First-principles data

| formula | symmetry | case | theory | remark | result | experiment |
|---|---|---|---|---|---|---|
| K2NiF4-type Sr₂MoO₄ | - | uniaxial [001] strain of +2% | GGA-PBEsol | - | density of states within about 0.2 eV of the Fermi level 0.318 states/eV per atom; energy relative to the unstrained cell 3.262 meV/atom; uniaxial stress, positive in tension 3.945 GPa | - |
| tetragonal LuAgS₂ | I4₁md, no. 109 | - | PBEsol+D3(BJ) | - | hole mass (harmonic mean over directions) 0.557 m_e | - |
| orthorhombic TaNb₂W₅ | Fmmm, no. 69 | - | GGA-PBEsol | - | volume 16 Å³/atom | - |
| rhombohedral ordered YTe₀.₅S₀.₅ | R3̄m, no. 166 | - | HSE | - | calculated band gap 0.0 eV | - |
| trigonal Pd₃Nb₂S₈ | P3̄m1, no. 164 | - | rVV10 | without LO-TO splitting | top optical phonon 477 cm-1 | - |
| CaTi2O4 | Cmcm | +3% shear strain between [100] and [001] | PET-OMat-S (machine-learned potential) | - | energy relative to the unstrained cell 2.823 meV/atom; shear stress 2.675 GPa | - |
| orthorhombic W₃CAs | Cmcm, no. 63 | - | HSE | - | lowest optical phonon at the zone centre (negative if imaginary) 44.98 cm⁻¹ | - |
| triclinic C₈H₁₀N₂O₆ | P1, no. 1 | uniaxial [100] strain of +2.4% | PET-MAD-S 1.6+D3(BJ) (machine-learned potential) | - | energy relative to the unstrained cell 0.247 meV/atom; uniaxial stress, positive in tension 0.373 GPa | - |
| orthorhombic La₄Au₃Zn | Pmm2, no. 25 | - | GGA-PBEsol | - | calculated band gap 0.0 eV | - |
| hexagonal lithium bromide (LiBr) | P6₃mc, no. 186 | at 3 gigapascals | GLLB-SC | - | mean electron mass 0.42 m_e | - |
| tetragonal UCuP₂ | I4/mmm, no. 139 | biaxial ε∥ = +4.5%, (001) plane | PET-OMat-S (machine-learned potential) | - | energy relative to the unstrained cell 34.12 meV/atom; mean in-plane stress, positive in tension 6.601 GPa | - |
| Zr8Ir5RhCo2 | Cm | - | r²SCAN | - | volume 18 Å³/atom | - |
| rock-salt ZnS | Fm-3m | started as R-3m | r²SCAN | - | volume 16 Å³/atom | ZnS (16-layer polytype, P63mc): volume = 19.78 Å³/atom (diffraction) |
| PbCd4Se5 | R3m | - | GGA-PBEsol | - | mean electron mass 0.16 m_e | - |
| cubic Fe₇InN₂ | Fm3̄m, no. 225 | biaxial ε∥ = -0.75%, (001) plane | GGA-PBEsol | - | density 8.441 g/cm³; mean distance to the nearest neighbour 2.024 Å; shortest distance from In to its first shell of neighbours 2.639 Å; longest distance from In to its first shell of neighbours 2.652 Å; strain normal to the (001) plane 0.211 % | - |
| KAg3S2 | R-3m | - | r²SCAN | - | density 5.089 g/cm³; mean distance to the nearest neighbour 2.718 Å; lattice constant a 4.345 Å; lattice constant c 25.55 Å; mean distance from the Ag site to its first shell of neighbours 2.755 Å | - |
| Ag8Al3Ga3 | Pm | Pm order with 29% unlike pairs | r²SCAN | - | density of states within about 0.4 eV of the Fermi level 0.268 states/eV per atom; energy relative to the Pm order with 67% unlike pairs -2.622 meV/atom | - |
| monoclinic ReSnTeS₂Se | Cm, no. 8 | - | HISS | - | calculated band gap 0.0 eV | - |
| Fe2Rh8Zn2SnPb3 | I4/mmm | -0.8% uniaxial strain along [001] | GGA-PBEsol | - | density of states within about 0.4 eV of the Fermi level 0.714 states/eV per atom; spin polarisation near the Fermi level -56.32 %; largest spin moment on one atom 3.172 μB; energy relative to the unstrained cell 0.392 meV/atom; uniaxial stress, positive in tension -0.788 GPa | - |
| orthorhombic Zr₅In₃ | Cmmm, no. 65 | - | GGA-PBEsol | - | calculated band gap 0.0 eV | - |
| trigonal TiSi₃VC₅ | P3m1, no. 156 | in the TiSi₃TaC₅ lattice | DFT-LDA | - | calculated band gap 0.0 eV | - |
| orthorhombic PdZn | Pmmn, no. 59 | - | HISS | - | calculated band gap 0.0 eV | - |
| Ta3NbO10 | P1 | -3% uniaxial strain along [100] | r²SCAN | - | longest distance from O to its first shell of neighbours 2.195 Å; mean transverse strain 0.847 % | - |
| CsAsH | C2/m | - | PET-MAD-S 1.6 (machine-learned potential) | - | volume 29 Å³/atom | - |
| orthorhombic CaAuO₂ | Cmmm, no. 65 | in the SrAuO₂ lattice | SevenNet-0 (machine-learned potential) | - | shear modulus (Hill average) 26.79 GPa; Young's modulus (Hill average) 70.11 GPa; Poisson's ratio (Hill average) 0.308; longitudinal speed of sound in a polycrystal 3.755 km/s; transverse speed of sound in a polycrystal 1.976 km/s; elastic Debye temperature 259.6 K | - |
| monoclinic Zr₃Ti₂VNi₂ | C2, no. 5 | - | PET-OMat-S (machine-learned potential) | - | energy of formation -0.1 eV/atom | - |
| Ta5VPtSb | Pmm2 | - | r²SCAN | - | longitudinal speed of sound in a polycrystal 4.619 km/s; transverse speed of sound in a polycrystal 2.401 km/s; elastic Debye temperature 308.9 K | - |
| Zr3S5Se | P3m1 | - | HSE06+D3(BJ) | - | calculated smallest direct gap 1.675 eV | - |
| trigonal BaBe₂ZnB₂O₆F₂ | P3̄, no. 147 | - | HSE | - | volume 10 Å³/atom | - |
| CuAu-ordered copper indium sulfide | P4̄m2, no. 115 | - | vdW-DF2 | without LO-TO splitting | top optical phonon 259 cm-1 | CuInS2 (I-42d): highest zone-centre phonon = 328 cm⁻¹ (infrared spectroscopy) |
| tetragonal UIrGa₅ | P4/mmm, no. 123 | +1.5% strain along the [100] axis, no transverse cell relaxation | r2SCAN+SOC | - | calculated band gap 0.0 eV | - |
| tetragonal FePt₄Pd₄ | I4/mmm, no. 139 | - | PET-OMat-S (machine-learned potential) | - | volume 15 Å³/atom | - |